[r²SCAN+U] FeScRuO5 [P2_1/c, No. 14]: volume = 10 Å³/atom
[DFT (r2SCAN)] Cu5Co4Se8 [P-4m2]: volume = 20 Å³/atom
[DFT (r2SCAN)] PtHg [P4/mmm, No. 123]: volume = 18 Å³/atom; vs measured: volume 16.88 Å³/atom (diffraction)
[DFT (r2SCAN)] CaNb6Ga [Cmcm, No. 63]: volume = 20 Å³/atom
[r²SCAN+U] HfV2O5 [Cc, No. 9]: volume = 11 Å³/atom
[DFT (r2SCAN)] ScW [Cmmm, No. 65]: volume = 18 Å³/atom
[r²SCAN+rVV10] Mn2Sc2Se5 [Cm, No. 8]: volume = 23 Å³/atom
[DFT (r2SCAN)] YVO4 [Pbcn, No. 60], no spin: volume = 12 Å³/atom; vs measured: YVO4 (I41/amd): volume 13.28 Å³/atom (diffraction)